At the PBE level, Ga2GeO7Si (Cm) (remark: doubtful: it relaxed to a cell whose proportions differ from the given one's by over 8%) shows an average volume per atom of 11.5 Å^3/atom.

At the TPSS level, ordered Sn0.5Si0.5O2 (P2_1/c) (uniaxial strain ε = +1% along [100]) shows an average volume per atom of 10.0 Å^3/atom.

At the rVV10 level, ordered NbSe0.25Te1.75 (Pm) shows an average volume per atom of 27.7 Å^3/atom.

At the LDA level, β-GaSe (P6_3/mmc) (+2.4% biaxial strain parallel to (0001)) shows an average volume per atom of 24.4 Å^3/atom. When unstrained GaSe (P63/mmc) is measured, the volume is 24.13 Å³/atom (diffraction).

At the PBE level, ordered ZnS0.5Se0.5 (P-4m2) (uniaxial strain ε = +2.4% along [001]) shows an average volume per atom of 22.0 Å^3/atom.

At the PBEsol level, In3GaN4 (P3m1) shows an average volume per atom of 14.5 Å^3/atom.

According to PET-MAD-S 1.6 (machine-learned potential), Cu2Hg3Pt3 (P4mm) (-1% biaxial strain parallel to (001)) has an average volume per atom of 16.7 Å^3/atom.

According to SevenNet-l3i5 (machine-learned potential), M'-type LuO4Ta (uniaxial strain ε = +1.5% along [010]) has an average volume per atom of 12.7 Å^3/atom. In the lab, unstrained LuO4Ta (P2/c) shows a volume of 11.92 Å³/atom (diffraction).

According to PBEsol, Co2AgPd (P2/m) (no spin) has an average volume per atom of 12.9 Å^3/atom.

According to PBEsol, Mg3P2 (P-3m1) has an average volume per atom of 19.2 Å^3/atom. Measurements on Mg3P2 (Pn-3m) find a volume of 20.75 Å³/atom (diffraction).

At the PBEsol level, Cl6Cs2LiSb (P4/mmm) (P4/mmm-ordered, unlike-pair fraction 33%) shows an average volume per atom of 29.7 Å^3/atom.

At the r²SCAN+rVV10 level, NbS4W (P-6m2) shows an average volume per atom of 18.8 Å^3/atom.

According to GFN1-xTB (tight binding), As2Ga3P (P6_3mc) (+0.8% biaxial strain parallel to (10-10)) has an average volume per atom of 23.7 Å^3/atom.

According to LDA, Al2O6SrZr (I-42m) (under 5 GPa) has an average volume per atom of 9.6 Å^3/atom.

At the PBE level, face-centered cubic Pd shows an average volume per atom of 15.3 Å^3/atom. When Pd (Fm-3m) is measured, the volume is 14.75 Å³/atom (diffraction).

At the PBE+D3(BJ) level, ordered In0.75Ga0.25Te0.5Se0.5 (P3m1) shows an average volume per atom of 31.0 Å^3/atom.

At the PBE+D3 level, Cd2STe2Zn (Imm2) (-1% biaxial strain parallel to (001)) shows an average volume per atom of 29.2 Å^3/atom.

At the PBE level, BeSc3PS4 (P-43m) shows an average volume per atom of 19.7 Å^3/atom.

At the PBE level, Bi2HfSb4Sr (P4/mmm) (under 4 GPa) shows an average volume per atom of 27.0 Å^3/atom.

According to PBEsol, TaVS5 (Pm) (at 3 GPa) has an average volume per atom of 18.9 Å^3/atom.

According to SevenNet-0 (machine-learned potential), MoO5W (Amm2) has an average volume per atom of 14.2 Å^3/atom.

According to PBEsol, GeHfO8Zr2 (I-4) has an average volume per atom of 10.8 Å^3/atom.

At the PW91 level, cubic sodium tungsten bronze (NaO3W) shows an average volume per atom of 12.0 Å^3/atom. In experiments on it, the volume is 11.41 Å³/atom (diffraction).

According to PBE, GeHfCSn (P3m1) has an average volume per atom of 19.9 Å^3/atom.

At the PBE level, Au2PbS3 (Cc) (uniaxial strain ε = -0.5% along [010]) shows an average volume per atom of 35.0 Å^3/atom.

According to PBE, CSi3 (R3m) has an average volume per atom of 14.8 Å^3/atom.

According to PET-OMat-S (machine-learned potential), KLaMg2O4 (P4/mmm) (-3% biaxial strain parallel to (001)) has an average volume per atom of 14.3 Å^3/atom.

According to r2SCAN, rock-salt BaS (Fm-3m) has an average volume per atom of 33.4 Å^3/atom. In the lab, it shows a volume of 32.58 Å³/atom (diffraction).

According to PET-MAD-S 1.6 (machine-learned potential), Ge2SiTa (P3m1) has an average volume per atom of 22.6 Å^3/atom.

According to PBE, Ag2Mn9Tm (P6_3/mmc) has an average volume per atom of 14.2 Å^3/atom.

According to PET-OMAD-S+D3(BJ) (machine-learned potential), BiSbSe3 (R3m) (+0.5% biaxial strain in the (0001) plane) has an average volume per atom of 25.8 Å^3/atom.

At the PBE level, ordered Hf0.75Zr0.25N (Cmmm) (uniaxial strain ε = +0.5% along [001]) shows an average volume per atom of 11.8 Å^3/atom.